[r2SCAN+rVV10] orthorhombic Ba2BiInSe5 (space group Cmc2_1, #36): low-frequency dielectric constant = 22.5
[r2SCANh] monoclinic Zr3TiGe4O12 (space group Pm, #6): calculated electronic band gap = 3.61 eV
[r2SCAN] ErFe2B2 (space group I4/mmm) (remark: 4f moments left out): magnetization M = 0.64 μB/atom
[DD-r2SCANH with spin-orbit coupling] In2TeS4 (space group C2/m): calculated electronic band gap = 1.49 eV
[DD-r2SCANH with spin-orbit coupling] orthorhombic calcium zirconate: calculated electronic band gap = 6.66 eV
[r2SCAN] orthorhombic Y4Ga3Ge (space group Pmm2, #25): vF (rms) = 3.78 10⁵ m/s, unscreened plasma frequency along a = 3.78 eV, ħω_p,b = 2.53 eV, plasma frequency along the c axis = 1.84 eV
[r2SCAN] monoclinic Cu2GaAlSe2S2 (space group C2, #5): lattice thermal conductivity along the most conductive direction at 300 K (BTE, r2SCAN) = 6.88 W/m-K
[r2SCAN] orthorhombic Y3Ni2Ga7 (space group Cmmm, #65): magnetization M = 0.00 μB/atom
[HSE06 with spin-orbit coupling where it matters, over all directions] tetragonal stannous fluoride (space group P4_12_12, #92): me* = 0.85 mₑ
[PBEsol] hexagonal Ni3Sn: volume = 12.4 Å³ per atom; vs experiment: volume = 12.89 Å³/atom (diffraction)
[r2SCAN] hexagonal Hf2TlC(10-11) (space group P6_3/mmc, #194): surface energy = 1.99 J/m²
[r2SCAN] tetragonal Nb4MoMn(113) (space group P4/mmm, #123), treated as non-magnetic: surface energy = 2.77 J/m²